## L21 InAu2Y
SevenNet-l3i5 (machine-learned potential) results
remark: without LO-TO splitting
highest Γ-point phonon frequency: 132 cm^-1

## Cd2MgSe2Te (space group #44)
DFT (LDA) results
calculated Eg^dir: 0.793 eV

## PtIr3Mo2W2 (space group #35)
HISS+SOC results
calculated electronic band gap: 0.00 eV

## ordered Ga0.2Al0.8As (space group #119)
DFT-HSE06 results
calculated Eg^dir: 2.151 eV

## Zr2RuIn (space group P4/mmm)
PET-MAD-S 1.6 (machine-learned potential) results
formation enthalpy: -0.47 eV atom⁻¹

## Ag2MgSiTe4 (space group #82)
r²SCAN+rVV10 results
formation enthalpy: -0.31 eV atom⁻¹

## BiSbGeO5 (space group Cm), +0.8% uniaxial strain along [001]
DFT-HSE06 results
calculated Eg^dir: 3.590 eV
E_strain: 0.337 meV per atom
tension-positive uniaxial stress: 0.920 GPa

## WScO4 (space group #65)
DFT-PBEsol results
average volume per atom: 11.5 A^3/atom

## RuSn2 (space group I4/mcm), +2% biaxial strain in the (110) plane
PET-OMAD-S (machine-learned potential) results
E_strain: 9.866 meV per atom
mean in-plane stress (negative in compression): 3.986 GPa

## ZGP (space group #115)
rSCAN results
calculated Eg^dir: 0.617 eV
expt.: ZnGeP2 (phase not stated): smallest direct gap 2.46 eV (120 K, thermoreflectance)

## VNaK2O8 (space group #121)
LDA+U results
average volume per atom: 12.1 A^3/atom

## Ni2Al3 (space group #71), under biaxial strain of +1% in the (100) plane
r²SCAN+rVV10 results
average volume per atom: 13.1 A^3/atom

## In2CuAgTe4 (space group #82), at 2 gigapascals
DFT-HSE06 results
(V − V0)/V0: -4.097 %

## copper metavanadate (space group #2), -0.5% axial strain in the [001] direction
MACE-MPA-0+D3(BJ) (machine-learned potential) results
lowest optical phonon frequency at Γ (imaginary shown as negative): 100.7 cm^-1

## B6N5As (space group #25)
SevenNet-0 (machine-learned potential) results
Hill shear modulus: 157.2 GPa
Young's modulus (Voigt–Reuss–Hill average): 387.4 GPa
polycrystalline Poisson's ratio ν (Hill average): 0.232
estimated Vickers hardness (empirical correlation): 23.74 GPa
aggregate compressional wave velocity VP: 10.39 km s⁻¹
polycrystalline shear wave velocity: 6.137 km s⁻¹

## Rb2Ca2SbBi (space group #99)
DFT-PBEsol results
lowest optical phonon frequency at Γ (imaginary shown as negative): 44.15 cm^-1
mean electronic dielectric constant ε∞: 6.619
long-wavelength index of refraction (isotropic average): 2.573

## AlGaCdSc (space group #47), constrained to the ScZnGaAl lattice
r²SCAN+SOC results
DOS within ~0.2 eV of EF: 0.279 states/eV per atom
average electron speed at the Fermi level: 8.116 10⁵ m/s

## ScAgZnAl (space group F-43m)
DFT-r2SCAN results
remark: doubtful: the average over energy may be far from the value at the Fermi level itself, and can even change the other way
DOS within ~0.2 eV of EF: 0.282 states/eV per atom

## ordered CdTe0.25S0.75 (space group #215)
WC results
remark: doubtful: it includes the strain energy of another functional's geometry
formation enthalpy: -0.52 eV atom⁻¹

## SnSe2 (space group R-3m), at 4.5 GPa
vdW-DF-cx results
average volume per atom: 24.1 A^3/atom
expt.: SnSe2 (P-3m1) at ambient pressure: volume 25.64 Å³/atom (diffraction)

## In2Ir (space group #123)
SevenNet-l3i5 (machine-learned potential) results
remark: doubtful: it relaxed to a cell whose proportions differ from the given one's by over 8%
Hill shear modulus: 23.15 GPa
Young's modulus (Voigt–Reuss–Hill average): 63.63 GPa
elastic stiffness coefficient c11: 115.1 GPa
elastic stiffness coefficient c12: 85.50 GPa
elastic stiffness coefficient c13: 56.08 GPa
elastic stiffness coefficient c33: 136.0 GPa

## NiIrFe (space group #107)
SevenNet-l3i5 (machine-learned potential) results
remark: doubtful: it relaxed to a cell whose proportions differ from the given one's by over 8%
lowest optical phonon frequency at Γ (imaginary shown as negative): 114.9 cm^-1

## orthorhombic ZnGeN2 (space group Pna21)
DFT-HSE06 results
calculated electronic band gap: 3.26 eV
expt.: band gap 3.42 eV (powder)

## Cu2MgSiS2Te2 (space group #5)
EV93 results
remark: doubtful
harmonic average of the effective mass of holes over crystal directions: 0.571 m_e

## In5N4P (space group #160), -0.75% axial strain in the [0001] direction
DFT-PBEsol results
DOS within ~0.2 eV of EF: 0.064 states/eV per atom
E_strain: 0.549 meV per atom
tension-positive uniaxial stress: -1.308 GPa

## TaIrAl (space group I4mm)
rev-vdW-DF2 results
DOS within ~0.2 eV of EF: 0.608 states/eV per atom
average electron speed at the Fermi level: 4.101 10⁵ m/s

## MoMgSrBaO6 (space group #216)
MACE-MPA-0 (machine-learned potential) results
Hill shear modulus: 71.39 GPa
Young's modulus (Voigt–Reuss–Hill average): 179.5 GPa
highest zone-center phonon frequency of the computed cell: 764.7 cm^-1
polycrystalline Poisson's ratio ν (Hill average): 0.257
aggregate compressional wave velocity VP: 6.300 km s⁻¹
polycrystalline shear wave velocity: 3.601 km s⁻¹

## alpha-PtTi, +1.12% [100]/[010] shear strain
DFT-HSE06 results
lowest optical phonon frequency at Γ (imaginary shown as negative): 74.90 cm^-1

## HgZnSe2 (space group Cm), at 2 GPa
Stillinger-Weber (force field) results
remark: without LO-TO splitting
highest Γ-point phonon frequency: 328 cm^-1

## Sn2MgBeP4 (space group #121)
DFT-r2SCAN results
harmonic average of the effective mass of holes over crystal directions: 0.259 m_e

## ZnAsS3 (space group C2/m)
rVV10 results
average volume per atom: 21.6 A^3/atom

## Al2AuAgLa8 (space group #139)
BEEF-vdW results
formation enthalpy: -0.28 eV atom⁻¹